Computed values

compound  symmetry  case  functional  remark  electron affinity [eV]  observed
orthorhombic N2SiZn (100) surface  Pna21  film thickness 5.2 Å  LDA  -  3.24  -
S3Sb2  C2/m  sheet, number of layers: 3  PBEsol+D3(BJ)  -  4.99  -
wurtzite HgS  P63mc  (10-10) surface, 14.4 Å film  WC  -  4.88  -
rutile O2Ti (100) surface  P42/mnm  film thickness 6.9 Å  PBEsol  -  5.69  O2Ti (rutile, P42/mnm): electron affinity 4 eV (single crystal, derived from Au barrier height, assuming effective mass 9 m0, Au Schottky barrier)
Hf3ZrS4Se4  Pm  sheet, 2 layers  rSCAN  -  5.30  -
Ge2SeTe  Pmc21  sheet, number of layers: 3  LDA  doubtful  3.92  -
AsIn2P (11-20) surface  R3m  film thickness 10.6 Å  HSE06  -  3.88  -
AsGa3P2 (100) surface  I-4m2  film thickness 7.8 Å  PBE  -  4.09  -
wurtzite InSb  P63mc  (11-20) surface, 6.9 Å film  PBEsol  -  4.29  InSb (zincblende, F-43m): electron affinity 4.59 eV (298 K)
1T-HfSe2  P-3m1  sheet, number of layers: 3  r²SCAN  -  5.07  -
BiS3Sb  -  sheet  RPBE  -  4.95  -
SSe2Zn3 (11-20) surface  P3m1  film thickness 6.0 Å  HSE06@PBE  -  3.50  -
Cd3S2Se2Zn (010) surface  Cm  film thickness 10.4 Å  PBE  -  4.33  -
AlAs3Ga2 (010) surface  Imm2  film thickness 12.1 Å  PBE  -  4.18  -
Al2SeTe  -  sheet  PBE  doubtful  3.63  -
CuPt-type AsGa2Sb (11-20) surface  -  film thickness 8.3 Å  PBE  -  3.80  -
galena (PbS)  Fm-3m  (001) surface, 8.9 Å film  HSE06@PBE  -  3.27  PbS (Fm-3m): electron affinity 4.6 eV (300 K)
stishovite (SiO2)  P42/mnm  (001) surface, 5.4 Å film  PBEsol  -  3.69  SiO2 (amorphous): electron affinity 0.9 eV (300 K, approximate)
2H-S2W  P63/mmc  sheet, 1L nanosheet  LAK  -  3.84  S2W (R3m): electron affinity 3.62 eV (film, 1 layer, inverse photoemission with UPS)
Li2ZrF6  P-31m  (10-10) surface, 8.6 Å film  PBEsol  -  1.97  -
Al3N2P (110) surface  Cmc21  film thickness 10.1 Å  PBE0@PBE  -  2.78  -
BiSbTe3  C2/m  sheet, 1L nanosheet  PBE+D3(BJ)  -  4.23  -
GeS2Sb2Te2  R3m  sheet, 1L nanosheet  HSE06  doubtful  4.71  -
Cd3MgO4 (010) surface  Cm  film thickness 8.9 Å  HSE06  -  4.36  -
AsGa2P (110) surface  Pmc21  film thickness 6.9 Å  PBE  -  3.80  -
rhombohedral InSe  -  sheet, number of layers: 2  HSE06@PBE  -  4.40  InSe (layered, R3m): electron affinity 4.45 eV (few layers)
Sn2SSe  Amm2  sheet, 1 layer  HSE06@PBE  doubtful  3.01  -
rutile GeO2 (110) surface  -  film thickness 15.7 Å  r²SCAN  -  5.95  -
Na2S  -  (111) film, ca. 11 Å thick  PBEsol  -  1.66  -
Al2CO (11-20) surface  P-6m2  film thickness 8.7 Å  PBEsol  -  3.00  -
GeO4Ti (010) surface  Cmmm  film thickness 9.6 Å  WC  -  6.71  -
2H-SSeW  P63mc  sheet, number of layers: 3  HSE06@PBE  doubtful  2.94  -